First-principles data

At the r2SCAN+rVV10 level, Rb2CuCl4 (Cmce) (remark: without LO-TO splitting) shows a highest phonon wavenumber at q = 0 (without LO–TO splitting) of 302 cm-1.
At the r2SCAN meta-GGA level, SrAg2GeSe2S2 (C2) (remark: without LO-TO splitting) shows a highest phonon wavenumber at q = 0 (without LO–TO splitting) of 378 cm-1.
At the r2SCAN meta-GGA level, ScMnSi (P-62m) (remark: without LO-TO splitting) shows a highest phonon wavenumber at q = 0 (without LO–TO splitting) of 366 cm-1.
At the r2SCAN meta-GGA level, Gd2Zn(SO4)2(TeO3)2 (P-1) (remark: without LO-TO splitting) shows a highest phonon wavenumber at q = 0 (without LO–TO splitting) of 1164 cm-1.
According to r2SCAN+rVV10, Rb2PtTe2 (Immm) (remark: without LO-TO splitting) has a highest phonon wavenumber at q = 0 (without LO–TO splitting) of 181 cm-1.
According to r2SCAN meta-GGA, Li4OsH6 (R-3c) (remark: without LO-TO splitting) has a highest phonon wavenumber at q = 0 (without LO–TO splitting) of 1958 cm-1.
According to r2SCAN meta-GGA, FeIr2 (Cmcm) (remark: without LO-TO splitting) has a highest phonon wavenumber at q = 0 (without LO–TO splitting) of 239 cm-1.
At the r2SCAN meta-GGA level, GdVO4 (P4/nbm) (remark: without LO-TO splitting) shows a highest phonon wavenumber at q = 0 (without LO–TO splitting) of 818 cm-1. Experimentally, GdVO4 (I41/a) has a highest zone-centre phonon of 830 cm⁻¹ (Raman).
At the r2SCAN+rVV10 level, InI2 (Pnna) (remark: without LO-TO splitting) shows a highest phonon wavenumber at q = 0 (without LO–TO splitting) of 193 cm-1.
At the r2SCAN meta-GGA level, AgMg2InS4 (Cm) (remark: without LO-TO splitting) shows a highest phonon wavenumber at q = 0 (without LO–TO splitting) of 379 cm-1.
According to r2SCAN meta-GGA, ZrTiO4 (P1) (remark: without LO-TO splitting) has a highest phonon wavenumber at q = 0 (without LO–TO splitting) of 799 cm-1. In experiments on ZrTiO4 (alloy, Pbcn), the highest zone-centre phonon is 799 cm⁻¹ (Raman spectroscopy).
According to r2SCAN meta-GGA, MgZnSi2P4 (I-4) (remark: without LO-TO splitting) has a highest phonon wavenumber at q = 0 (without LO–TO splitting) of 481 cm-1.
According to r2SCAN meta-GGA, ordered Mg0.2Cd0.8O (I-4) (remark: without LO-TO splitting) has a highest phonon wavenumber at q = 0 (without LO–TO splitting) of 517 cm-1.
According to r2SCAN meta-GGA, AlVO4 (P63mc) (remark: has imaginary modes; without LO-TO splitting) has a highest phonon wavenumber at q = 0 (without LO–TO splitting) of 1077 cm-1.
At the r2SCAN meta-GGA level, Zr2Ga3 (Fdd2) (remark: without LO-TO splitting) shows a highest phonon wavenumber at q = 0 (without LO–TO splitting) of 247 cm-1.
At the r2SCAN meta-GGA level, Ag3P11 (Cm) (remark: without LO-TO splitting) shows a highest phonon wavenumber at q = 0 (without LO–TO splitting) of 482 cm-1.
According to r2SCAN meta-GGA, Cu3TaTeSe3 (R3m) (remark: without LO-TO splitting) has a highest phonon wavenumber at q = 0 (without LO–TO splitting) of 278 cm-1.
According to r2SCAN meta-GGA, wurtzite BP (remark: without LO-TO splitting) has a highest phonon wavenumber at q = 0 (without LO–TO splitting) of 815 cm-1. As measured, BP (zinc blende, F-43m) has a highest zone-centre phonon of 794 cm⁻¹ (300 K, Raman scattering).
According to r2SCAN+U, NiInGaF6 (P312) (remark: without LO-TO splitting) has a highest phonon wavenumber at q = 0 (without LO–TO splitting) of 510 cm-1.
At the r2SCAN meta-GGA level, Ba2GaTaO6 (Fm-3m) (remark: without LO-TO splitting) shows a highest phonon wavenumber at q = 0 (without LO–TO splitting) of 789 cm-1.
At the r2SCAN meta-GGA level, TeO2 (Fdd2) (remark: without LO-TO splitting) shows a highest phonon wavenumber at q = 0 (without LO–TO splitting) of 757 cm-1. Measurements on TeO2 (P41212) find a highest zone-centre phonon of 786 cm⁻¹ (at 85 K, by Raman scattering, on a single crystal).
At the r2SCAN+rVV10 level, ZrSe2 (P63mc) (remark: without LO-TO splitting) shows a highest phonon wavenumber at q = 0 (without LO–TO splitting) of 263 cm-1.
According to r2SCAN+rVV10, hexagonal LiAl2(OH)6Cl (remark: without LO-TO splitting) has a highest phonon wavenumber at q = 0 (without LO–TO splitting) of 3715 cm-1.
According to r2SCAN meta-GGA, Sm(SO4)(OH) (P21/c) (remark: without LO-TO splitting) has a highest phonon wavenumber at q = 0 (without LO–TO splitting) of 3684 cm-1.
According to r2SCAN+rVV10, SrGeS3 (C2/m) (remark: without LO-TO splitting) has a highest phonon wavenumber at q = 0 (without LO–TO splitting) of 443 cm-1.
At the r2SCAN meta-GGA level, MgZn2TeO6 (C2/c) (remark: without LO-TO splitting) shows a highest phonon wavenumber at q = 0 (without LO–TO splitting) of 748 cm-1.
According to r2SCAN+rVV10, ordered SrSe0.8S0.2 (I4/mmm) (remark: without LO-TO splitting) has a highest phonon wavenumber at q = 0 (without LO–TO splitting) of 237 cm-1.
According to r2SCAN meta-GGA, BaPd2F11 (I4/mcm) (remark: has imaginary modes; without LO-TO splitting) has a highest phonon wavenumber at q = 0 (without LO–TO splitting) of 673 cm-1.
At the r2SCAN meta-GGA level, Mn3Pd20P6 (Fm-3m) (remark: without LO-TO splitting) shows a highest phonon wavenumber at q = 0 (without LO–TO splitting) of 390 cm-1.
According to r2SCAN+rVV10, ZrTeS2 (P21/m) (remark: without LO-TO splitting) has a highest phonon wavenumber at q = 0 (without LO–TO splitting) of 334 cm-1.
According to r2SCAN+U, SnMoO4 (Cmmm) (remark: without LO-TO splitting) has a highest phonon wavenumber at q = 0 (without LO–TO splitting) of 774 cm-1. As measured, SnMoO4 (P213) has a highest zone-centre phonon of 911 cm⁻¹ (nanostructure, Raman).
At the r2SCAN meta-GGA level, ordered Ca2Ge0.5Si0.5 (R-3m) (remark: without LO-TO splitting) shows a highest phonon wavenumber at q = 0 (without LO–TO splitting) of 236 cm-1.